Computed values

formula; symmetry; case; theory; remark; result; measured
Pt₁₀RhIr; I4/mmm, tetragonal; under biaxial strain of -1.5% in the (001) plane; r²SCAN; without LO-TO splitting; highest Γ-point phonon frequency 208 1/cm; -
wurtzite CdSe; P63mc; +1% biaxial strain in the (10-10) plane; r²SCAN; without LO-TO splitting; highest Γ-point phonon frequency 180 1/cm; -
Hg₃Mg₂SeTe₄; R3m, rhombohedral; -; GGA-PBEsol; without LO-TO splitting; highest Γ-point phonon frequency 260 1/cm; -
W2Mo3; I4/mmm; -; r²SCAN; -; cell volume per atom 15.7 Å3/atom; -
ZrLaSbO₆; P312, trigonal; -; MACE-MPA-0 (machine-learned potential); -; "G_VRH 51.31 GPa; isotropic Young's modulus in the Voigt–Reuss–Hill (VRH) scheme 134.7 GPa; single-crystal elastic constant C11 227.2 GPa; single-crystal elastic constant C12 107.5 GPa; single-crystal elastic constant C13 79.27 GPa; single-crystal elastic constant C33 139.8 GPa"; -
Ba3Lu4O9; R3; +2.25% shear strain between [1-100] and [0001]; HISS+SOC; -; calculated minimum direct band gap 5.695 eV; unstrained Ba3Lu4O9 (R3): band gap = 5.64 eV (powder, diffuse reflectance)
Hf₃S₂Se₂Te₂; P3m1, trigonal; -2.25% biaxial strain in (0001), no Poisson relaxation; rev-vdW-DF2; -; electronic density of states near the Fermi level (within about 0.2 eV) 0.241 states/eV per atom; -
hexagonal ZnTe; P6₃mc, hexagonal; +2.25% shear, axes [0001] and [11̄00]; BEEF-vdW; -; "strain energy per atom 0.828 meV/atom; τ_shear 0.389 GPa"; -
Zn₂AlSbSO₅; P1, triclinic; -; GGA-PBEsol; -; calculated minimum direct band gap 0.968 eV; -
MgHgZn3S5; R3m; -; GGA-PBEsol; doubtful; low-frequency dielectric constant 10.4; -
Ga2SnTe; I-42d; -; GW (G0W0@HSE06); -; calculated minimum direct band gap 0.858 eV; -
Ru₄MoY₃; P4/mmm, tetragonal; -; HSE; -; minimum optical phonon frequency ω_min at the Γ point (imaginary modes negative) 61.39 1/cm; -
GaInAsP; P4̄m2, tetragonal; -1.5% axial strain in the [001] direction; HISS; -; calculated band-gap energy 1.72 eV; -
Au₂Ag₄Y₄CaSr; Imm2, orthorhombic; -; MACE-MPA-0 (machine-learned potential); -; "S-wave velocity of the polycrystalline material 1.848 km s⁻¹; elastic Debye temperature θD 209.4 K"; -
WNb₃Ta₂; R3̄m, rhombohedral; -; r²SCAN; -; ΔHf 0.07 eV/atom; -
InLaF₆; Fm3̄m, cubic; -; HSE; -; calculated band-gap energy 8.14 eV; -
InNaLi₂I₄; P2/m, monoclinic; -; r²SCAN; -; ΔHf -1.27 eV/atom; -
Ca2PdNiZn; Imm2; -; HSE12s; -; electronic density of states near the Fermi level (within about 0.2 eV) 0.343 states/eV per atom; -
Pt₃Nb; Pm3̄m, cubic; same cell size and shape as NbRh₃; SCAN; -; "electronic density of states near the Fermi level (within about 0.2 eV) 1.127 states/eV per atom; average band velocity magnitude at EF 2.865 10⁵ m/s"; -
Ir₂TaZr; Pm, monoclinic; -; GGA-PBEsol; -; bulk modulus 237 GPa; -
CoPdGe4; R-3m; -; LDA; -; electronic density of states near the Fermi level (within about 0.2 eV) 0.371 states/eV per atom; -
PtS; P4₂/mmc, tetragonal; -2.4% biaxial strain in (110), no Poisson relaxation; GFN1-xTB (tight binding); doubtful: it relaxed to a cell whose proportions differ from the given one's by over 8%; calculated band-gap energy 0.00 eV; unstrained PtS (P42/mmc): optical gap = 0.8 eV (300 K, direct)
Ga2AlBSb4; P-42m; -; GGA-PBEsol; -; "G_VRH 35.85 GPa; isotropic Young's modulus in the Voigt–Reuss–Hill (VRH) scheme 90.00 GPa; single-crystal elastic constant C11 98.14 GPa; single-crystal elastic constant C12 44.07 GPa; single-crystal elastic constant C13 43.70 GPa; single-crystal elastic constant C33 92.13 GPa"; -
Cu₄HfY; P4/mmm, tetragonal; -; PET-OMAD-S (machine-learned potential); -; minimum optical phonon frequency ω_min at the Γ point (imaginary modes negative) 77.96 1/cm; -
SrCa2As2; P-3m1; +2.4% biaxial strain in the (0001) plane, other dimensions held; r²SCAN+D3(BJ)-ATM; -; "minimum optical phonon frequency ω_min at the Γ point (imaginary modes negative) 92.45 1/cm; orientationally averaged electronic relative permittivity εr,∞ 6.480; polarization-averaged long-wavelength refractive index 2.546; extraordinary minus ordinary refractive index 0.085"; -
Pt₂B; Pnnm, orthorhombic; -; PET-OMat-S (machine-learned potential); without LO-TO splitting; highest Γ-point phonon frequency 595 1/cm; -
AlCu; Pm3̄m, cubic; -; GGA-PBEsol; -; cell volume per atom 12.9 Å3/atom; AlCu (C2/m): volume = 14.03 Å³/atom (diffraction)
PbB₂GeO₆; R3̄, rhombohedral; same cell size and shape as CaB₂GeO₆; B3LYP; -; minimum optical phonon frequency ω_min at the Γ point (imaginary modes negative) 112.1 1/cm; -
TaInF₆; Fm3̄m, cubic; -; HSE; -; calculated minimum direct band gap 4.780 eV; -
HfSeTe; P3m1, trigonal; +3.6% [112̄0] uniaxial strain, lateral dimensions fixed; r²SCAN+D3(BJ); -; "electronic density of states near the Fermi level (within about 0.2 eV) 0.153 states/eV per atom; strain energy per atom 10.49 meV/atom; uniaxial stress (+ tensile, − compressive) 3.344 GPa"; -
AuAg₂Y₂Sr; I4mm, tetragonal; -; MS-B86bl; -; ΔHf -0.52 eV/atom; -
Zn₂SiO₄; I4̄2d, tetragonal; pressure: 9 GPa; GGA-PBEsol; -; cell volume per atom 10.6 Å3/atom; Zn2SiO4 (R-3) at ambient pressure: volume = 12.52 Å³/atom (diffraction)